First-principles data

ordered Cd<sub>0.4</sub>Zn<sub>0.6</sub>S<sub>0.6</sub>Se<sub>0.4</sub> (No. 44) by r²SCAN+D3(BJ)-ATM => volume 23 Å³/atom
CsRbH4N2 (Pm) by B3PW91 => calculated smallest direct gap 3.725 eV
Mg3ZnO4 (I-42m) by GGA-PBEsol => calculated smallest direct gap 2.683 eV
Ca2MgAl3 (R-3m) by PET-MAD-S 1.6 (machine-learned potential) => formation energy -0.3 eV/atom
BiScS3 (P21/m) by PET-OMAD-S (machine-learned potential) => formation energy -1.2 eV/atom
Ti<sub>2</sub>PtPdGa<sub>2</sub> (No. 187), under 8 GPa by HSE (remark: without LO-TO splitting) => highest zone-center phonon 320 cm-1
Zr4V3CrGe4 (C2/m), at 15 GPa by r²SCAN+rVV10 => density of states within about 0.4 eV of the Fermi level 0.421 states/eV per atom
ordered ZnSn<sub>0.25</sub>Ge<sub>0.75</sub>N<sub>2</sub> (No. 1) by HSE => volume 12 Å³/atom
AgCuIn (No. 107) by optB88-vdW => formation energy 0.1 eV/atom
SrCa4CdS6 (C2/m) by PET-OMAD-S (machine-learned potential) => lowest optical phonon at the zone centre (negative if imaginary) 64.98 cm⁻¹
NbCoMo<sub>4</sub> (No. 35), +2.4% biaxial strain in (001), no Poisson relaxation by GGA-PBEsol => lowest optical phonon at the zone centre (negative if imaginary) -58.83 cm⁻¹
Cu2CoCrO4 (C2/m), -1.2% biaxial strain in the (001) plane by HISS => volume 10 Å³/atom
GaSbO4 (F-43m) by TM => formation energy -1.3 eV/atom
CuCd2GaS4 (I-4) by DFT-LDA => hole mass (harmonic mean over directions) 0.238 m_e
Zn3InAlSe3S3 (P1) by optB88-vdW => hole mass (harmonic mean over directions) 0.721 m_e, energy of mixing from Zn3InAlSe6 and Zn3InAlS6 in the R3 structure 5.194 meV/atom
NaGaAs (No. 12), -2% (001) biaxial strain by r²SCAN => energy relative to the unstrained cell 4.726 meV/atom, mean in-plane stress, positive in tension -1.688 GPa
ordered ZrMo<sub>0.5</sub>W<sub>0.5</sub>Ge<sub>2</sub>Si<sub>2</sub> (No. 21) by r²SCAN (remark: without LO-TO splitting) => highest zone-center phonon 401 cm-1
Sc3GaN (Pm-3m) by r²SCAN => lattice constant a 4.378 Å, density 4.325 g/cm³, mean distance to the nearest neighbour 2.371 Å
Sb2O2Se (I4/mmm) by DFT-LDA => elastic constant C11 186.1 GPa, elastic constant C12 99.01 GPa, elastic constant C13 52.40 GPa, elastic constant C33 139.9 GPa, elastic constant C44 -1.42 GPa
MgLa<sub>2</sub>ZrO<sub>6</sub> (No. 148) by MACE-MPA-0 (machine-learned potential) => volume 14 Å³/atom
MgSnO3 (Cmcm) by GGA-PBEsol => formation energy -2.1 eV/atom
RbRhSe<sub>2</sub> (No. 160) by TASK => electron effective mass 0.47 m_e
Y<sub>2</sub>NiZn (No. 225) by optB88-vdW => formation energy -0.4 eV/atom
Bi<sub>2</sub>WO<sub>6</sub> (No. 41), [010] axis strained by -2.25%, remaining dimensions unchanged by GGA-PBEsol (remark: without LO-TO splitting) => highest zone-center phonon 977 cm-1 [experimental value: unstrained Bi2WO6 (orthorhombic Aurivillius, Pca21): highest zone-centre phonon 816 cm⁻¹ (powder, 300 K, Raman)]
CoPdAg<sub>2</sub>In (No. 156), +2.4% biaxial strain in (0001), no Poisson relaxation by PBEsol+SOC => density of states within about 0.2 eV of the Fermi level 1.031 states/eV per atom, largest spin moment on one atom 1.915 μB, largest orbital moment on one atom, in size 0.185 μB
Pt<sub>4</sub>Pd<sub>6</sub>LiAg (No. 139) by GGA-PBEsol => density of states within about 0.4 eV of the Fermi level 1.255 states/eV per atom, shear modulus (Hill average) 62.16 GPa, Young's modulus (Hill average) 167.9 GPa, elastic constant C11 240.5 GPa, elastic constant C12 170.4 GPa, elastic constant C13 159.8 GPa
Pt<sub>3</sub>Ni<sub>2</sub>Au (No. 123), under 7.5 GPa by r²SCAN (remark: doubtful) => volume 14 Å³/atom
Pd<sub>2</sub>Cu<sub>3</sub> (No. 12) by r²SCAN+rVV10 => density of states within about 0.2 eV of the Fermi level 0.304 states/eV per atom
Gd<sub>3</sub>ScO (No. 221), under 4.5 GPa by AM05+U (remark: not the ground state) => magnetic moment 4.4 μB/atom
PbZn<sub>3</sub>Se<sub>3</sub>Te (No. 25) by r²SCAN => volume 28 Å³/atom
Ag2PbO2 (C2/c), -1.2% biaxial strain in the (010) plane by GGA-PBEsol => lowest optical phonon at the zone centre (negative if imaginary) 36.19 cm⁻¹, mean electronic relative permittivity 8.304, long-wavelength refractive index (mean over directions) 2.882
AgTlSe (No. 62) by r²SCAN => lowest optical phonon at the zone centre (negative if imaginary) 22.51 cm⁻¹